According to r2SCAN, TaVIr2 in I-4m2 has a density of 17.25 g/cm³, a mean distance to the nearest neighbour of 2.703 Å, a lattice constant a of 3.822 Å, a lattice constant c of 8.122 Å and a mean distance from the V site to its 12 nearest neighbours of 2.760 Å.
At the r²SCAN+D3(BJ) level, monoclinic Ge2STeSe2 in #8 (remark: doubtful) shows a hole mass (harmonic mean over directions) of 1.756 m_e.
At the RPA@r²SCAN level, TeSe2 in R-3m shows a formation energy of 0.1 eV/atom.
At the r2SCAN level, Fe$_2$CdSiP in I4mm shows a lowest optical phonon at the zone centre (negative if imaginary) of 112.4 cm⁻¹.
At the r2SCAN level, Ag$_4$H$_3$F in I4/mmm shows a density of 7.722 g/cm³, a mean distance to the nearest neighbour of 1.932 Å, a lattice constant a of 4.930 Å, a lattice constant c of 8.025 Å and a mean distance from the Ag site to its 6 nearest neighbours of 2.318 Å.
At the r²SCAN+D3(BJ) level, ZrSn2S3Se3 in P3m1 shows a volume of 24 Å³/atom.
According to HSE06, ZnLa$_4$ in I4/mmm has a volume of 34 Å³/atom.
According to PBEsol, W$_5$Ta$_3$ in I$\bar{4}$m2 (remark: without LO-TO splitting) has a highest zone-center phonon of 209 cm-1.
At the HSE06 level, La$_2$PSb in P4/mmm shows a bulk modulus of 64 GPa.
At the vdW-DF2 level, VSi$_2$ (vanadium disilicide) in Fddd (remark: without LO-TO splitting) shows a highest zone-center phonon of 433 cm-1.
According to r2SCAN, Co$_2$CaO$_6$ in P$\bar{3}$1m (cell parameters taken from CaIr$_2$O$_6$) has a magnetic moment of 0.4 μB/atom.
At the PET-MAD-S 1.6+D3(BJ) (machine-learned potential) level, KHg2InSe4 in I222 shows a shear modulus (Hill average) of 9.00 GPa, a Young's modulus (Hill average) of 23.73 GPa, a Poisson's ratio (Hill average) of 0.319, a longitudinal speed of sound in a polycrystal of 2.378 km/s, a transverse speed of sound in a polycrystal of 1.227 km/s and an elastic Debye temperature of 131.3 K.
At the WC level, In$_2$Cu$_2$Pd$_2$TiZr in P$\bar{4}$m2 shows a density of states within about 0.2 eV of the Fermi level of 0.478 states/eV per atom.
According to vdW-DF2, ZnRhSr$_2$ in Amm2 has a formation energy of -0.5 eV/atom.
According to PBEsol, CdZnSnSe4 in I-4 (+1% biaxial strain in the (001) plane) has a lowest optical phonon at the zone centre (negative if imaginary) of 56.97 cm⁻¹.
According to PBEsol, Ga3AsSb2 in P-4m2 has a formation energy of -0.2 eV/atom.
According to r2SCAN, Cd$_2$Mn$_2$SSe$_3$ in R3m (remark: not the ground state) has a density of 5.980 g/cm³, a mean distance to the nearest neighbour of 2.733 Å, a lattice constant a of 3.896 Å, a lattice constant c of 38.26 Å and a mean distance from the Mn site to its 6 nearest neighbours of 2.716 Å.
At the PET-OMat-S (machine-learned potential) level, Lu$_3$SeP$_2$ in Immm shows a bulk modulus of 91 GPa.
At the WC level, LiScPtSi in F-43m (-1% biaxial strain in the (001) plane) shows a volume of 14 Å³/atom.
At the PET-OMAD-S (machine-learned potential) level, HfPdSn in Cmcm shows a formation energy of -0.7 eV/atom.
At the PBEsol level, Au$_2$Ni in I4/mmm shows a bulk modulus of 187 GPa.
At the LDA level, GaZn$_2$ in P$\bar{3}$m1 shows a mean Fermi velocity of 12.35 10⁵ m/s.
At the PBEsol level, RhCa$_3$Sr in Pm$\bar{3}$m shows a bulk modulus of 29 GPa.
According to TPSS, β-SrCN2 in R-3m (at 4 GPa) has a volume of 16 Å³/atom. In experiments on SrCN2 (R-3m) at ambient pressure, the volume is 17.12 Å³/atom (293 K, diffraction).